First-principles data

Compound & Symmetry & Method & Cell volume per atom [Å^3/atom] & lab value \\
\hline
Sc4InAl & Amm2 & GGA-PBEsol & 21.5 & - \\
GaRu4 & No. 87 & PET-OMat-S (machine-learned potential) & 14.0 & - \\
Cu3Au-type Pd3Sn & - & PET-OMat-S+D3(BJ) (machine-learned potential) & 15.8 & volume 15.71 Å³/atom (diffraction) \\
Cu4ZnHgSn2Se4Te4 & Amm2 & r2SCAN meta-GGA & 26.7 & - \\